Computed values

| formula | symmetry | system | functional | remark | result | observed |
|---|---|---|---|---|---|---|
| LiAlSi | P4/nmm | neutral Si-on-Al antisite, 24-atom cell | r²SCAN | - | density of states N(E) averaged over approximately EF ± 0.4 eV 0.137 states/eV per atom | - |
| Li2TaNbO6 | R3 | - | GGA-PBE | - | atomic volume 11 Å³ per atom | - |
| TaMoSe4 | P-6m2 | As dopant on a Se site (As_Se) (next to 3 Mo), 1 in every 16 substituted | PBE+D3(BJ) | - | substitution energy 1.4 eV | - |
| rock-salt CaSe | Fm-3m | (001) surface, 5.9 Å film | GGA-PBEsol | - | E_vac − E_CBM 2.6 eV | CaSe (Fm-3m): electron affinity 2.32 eV (temperature dependence of conductivity and thermionic emission) |
| ditantalum pentoxide (Ta2O5) | Pmmn | (010) facet, 13.1 Å slab | GGA-PBEsol | doubtful: it includes the strain energy of another functional's geometry | γ_surf 0.9 J/m^2 | - |
| Ba2ZrSnO6 | P4/mmm | Sc dopant on a Ba site (Sc_Ba), 1 in every 6 substituted | GGA-PBEsol | - | substitution energy 1.8 eV | - |
| Ti5S8 | C2/m | N dopant on a S site (N_S) (site 2 of 3), 1 in every 16 substituted | GGA-PBEsol | - | density of states N(E) averaged over approximately EF ± 0.4 eV 0.506 states/eV per atom | - |
| ordered Al1.25In0.75O3 | P1 | - | GGA-PBE | - | formation enthalpy -2.4 eV per atom | - |
| Ti2TaMoC4 | Cm | - | r²SCAN | - | computed E_gap 0.0 eV | - |
| ZrSiS | P4/nmm | (100) surface, 5.3 Å film | GGA-PBE | - | γ_surf 1.7 J/m^2 | - |
| ordered Si0.5Ge0.25Sn0.25(11-20) | R3m | hydrogen-terminated film, 8.1 Å thick | LDA | - | E_vac − E_CBM 3.5 eV | - |
| Li2Ga2Se3S | Cm | (010) surface, 5.9 Å film | GGA-PBEsol | - | E_vac − E_CBM 4.3 eV | - |
| HfZrCN | R3m | - | GGA-PBEsol | - | cell length a 3.239 Å; c-axis lattice parameter 15.90 Å | - |
| Ge3Si3N8 | C2 | Ga substituting for Si (site 1 of 2), 1 in 6 | LDA | - | M_tot per cell 1 μ_B; max. atomic spin moment ms 0.110 μ_B | - |
| Ru2Cu3Al5 | P4/mmm | Zn dopant on an Al site (Zn_Al) (next to 6 Al and 8 Ru), 1 in every 20 substituted | PET-OMat-S (machine-learned potential) | - | substitution energy 1.6 eV | - |
| ordered Mo0.5W0.5Te2 | - | nanosheet | GGA-PBE | - | cell length a 3.476 Å; b-axis lattice constant 6.331 Å; avg. NN distance rNN 2.748 Å; distance between the outermost atomic planes 4.153 Å; Mo–neighbour distance averaged over the 8 closest atoms 2.798 Å; W–neighbour distance averaged over the 8 closest atoms 2.795 Å | - |
| K3NaTa2Nb2O12 | P-4m2 | - | LAK | doubtful: it includes the strain energy of another functional's geometry | formation enthalpy -2.9 eV per atom | - |
| indium(II) sulfide (InS) | P63/mmc | Zn dopant on an In site (Zn_In), 1 in every 16 substituted | PBE+D3(BJ) | - | substitution energy 0.7 eV | - |
| Ta2TiGe2Si4 | C222 | - | WC | doubtful: it includes the strain energy of another functional's geometry | formation enthalpy -0.5 eV per atom | - |
| HInO2 | Pmn21 | - | r²SCAN | - | computed direct gap Eg,dir 2.544 eV | optical gap 3.7 eV (at an unstated temperature, by diffuse reflectance, on a powder) |
| magnesium metasilicate (MgSiO3) | C2/m | (100) facet, 5.2 Å slab | WC | doubtful: it includes the strain energy of another functional's geometry | γ_surf 1.3 J/m^2 | - |
| InPbTe2 | P4/mmm | (110) surface, 12.6 Å film | GGA-PBEsol | - | computed E_gap 0.0 eV | - |
| zinc monoxide (ZnO) | - | (10-10) facet, 11.4 Å slab | GGA-PBE | - | E_vac − E_CBM 4.9 eV | electron affinity 4.6 eV (single crystal, (10-10) face, sputtered and annealed, extrapolated to time zero after annealing, ARUPS) |
| hexagonal titanium diboride(11-20) | - | 6.0 Å slab | LDA | - | density of states N(E) averaged over approximately EF ± 0.2 eV 0.460 states/eV per atom | - |